First-principles data

BaPt4In in F-43m; r²SCAN+SOC; cell volume per atom: 19.7 Å3/atom
Ca4AsP11 in P1, -1% biaxial strain in the (100) plane; DFT (PBEsol); cell volume per atom: 20.8 Å3/atom
tetragonal HfPdGe$_{2}$ (hafnium palladium germanide) in P4/mmm; SevenNet-0 (machine-learned potential); cell volume per atom: 16.9 Å3/atom
orthorhombic Lu-Ni-Al compound Lu$_{2}$Ni$_{2}$Al in Immm; HISS; cell volume per atom: 17.7 Å3/atom
TaCo2B2 in I4/mmm; hybrid DFT (HSE06); cell volume per atom: 9.4 Å3/atom
tetragonal Ba$_{2}$ZrSnO$_{6}$ (barium zirconium tin oxide) in I4/m; DFT (PBEsol); cell volume per atom: 14.3 Å3/atom
tetragonal Zn$_{2}$SiO$_{4}$ in I$\bar{4}$2m; TM; cell volume per atom: 12.3 Å3/atom; vs lab value: Zn2SiO4 (R-3): volume = 12.42 Å³/atom (diffraction)
CaCuIn2 in Cmcm; PET-OMat-S (machine-learned potential); cell volume per atom: 22.7 Å3/atom; vs lab value: volume = 22.09 Å³/atom (diffraction)
orthorhombic Sr-Pt-Cd compound Sr$_{2}$Pt$_{2}$Cd in Immm; DFT (PBEsol); cell volume per atom: 24.1 Å3/atom; vs lab value: volume = 24.86 Å³/atom (293 K, diffraction)
zincblende ZnTe, +2.4% [001] uniaxial strain; DFT (PBEsol); cell volume per atom: 28.1 Å3/atom; vs lab value: unstrained ZnTe (F-43m): volume = 28.22 Å³/atom (diffraction)
rhombohedral V-Mo compound V$_{6}$Mo in R$\bar{3}$; MACE-MPA-0 (machine-learned potential); cell volume per atom: 13.7 Å3/atom
tetragonal Co-Ni-Al compound CoNiAl$_{2}$ in P4/mmm; DFT-LDA; cell volume per atom: 11.1 Å3/atom
trigonal MgZn$_{2}$S$_{3}$ (magnesium zinc sulfide) in P3m1, at 0.5 gigapascals; DFT-LDA; cell volume per atom: 19.9 Å3/atom
rhombohedral CaMgBiI (calcium magnesium bismuth iodide) in R$\bar{3}$m; rVV10; cell volume per atom: 34.8 Å3/atom
rhombohedral ScInSb$_{2}$Se$_{6}$ in R3m; BEEF-vdW; cell volume per atom: 28.7 Å3/atom
cubic Sc-Ag-Zn-Al compound ScAgZnAl in F$\bar{4}$3m; DFT-LDA; cell volume per atom: 16.0 Å3/atom
rhombohedral Sr-Mg-Ag compound SrMgAg$_{2}$ in R$\bar{3}$m; BLYP; cell volume per atom: 27.8 Å3/atom
tetragonal ordered Ca$_{3}$Mg$_{0.5}$Cd$_{1.5}$Al in I4mm; SevenNet-0 (machine-learned potential); cell volume per atom: 28.3 Å3/atom
YHfInGa in F-43m; MACE-MPA-0 (machine-learned potential); cell volume per atom: 22.8 Å3/atom
CsIrS2 in R-3m; SOGGA; cell volume per atom: 21.4 Å3/atom
Ga2AlP2As in I-4m2, -0.75% biaxial strain in the (001) plane; PET-OMAD-S (machine-learned potential); cell volume per atom: 20.9 Å3/atom
Rh3Pd in I4/mmm; BEEF-vdW; cell volume per atom: 14.6 Å3/atom
monoclinic YSbS$_{4}$ in P2/m; rVV10; cell volume per atom: 24.6 Å3/atom
rhombohedral Zr$_{2}$Ti$_{2}$C$_{3}$ (zirconium titanium carbide) in R$\bar{3}$m; HISS; cell volume per atom: 13.1 Å3/atom
rhombohedral CaTiO$_{3}$ (calcium titanium oxide) in R$\bar{3}$; DFT (r2SCAN); cell volume per atom: 12.1 Å3/atom; vs lab value: CaTiO3 (Pnma): volume = 11.17 Å³/atom (298 K, diffraction)
IrAl5 in Pmmm; hybrid DFT (HSE06); cell volume per atom: 15.0 Å3/atom
trigonal ordered In$_{0.5}$Ga$_{0.5}$Te in P3m1; HSE06+D3(BJ); cell volume per atom: 31.1 Å3/atom
trigonal ordered Mg$_{0.25}$Cd$_{0.75}$Se$_{0.5}$Te$_{0.5}$ in P3m1, at 8 gigapascals; DFT (PBEsol); cell volume per atom: 27.0 Å3/atom
orthorhombic KNO$_{2}$ in Imm2; GAM; cell volume per atom: 18.9 Å3/atom; vs lab value: KNO2 (Cm): volume = 18.41 Å³/atom (diffraction)
monoclinic ZrSeTe in C2/m, +0.8% [100] uniaxial strain; rVV10; cell volume per atom: 29.1 Å3/atom
trigonal HfPd$_{2}$O$_{6}$ (hafnium palladium oxide) in P$\bar{3}$1m; DFT (r2SCAN); cell volume per atom: 11.2 Å3/atom
Cd3Hg2Zn2Se7 in R3m; PET-OMat-S (machine-learned potential); cell volume per atom: 28.3 Å3/atom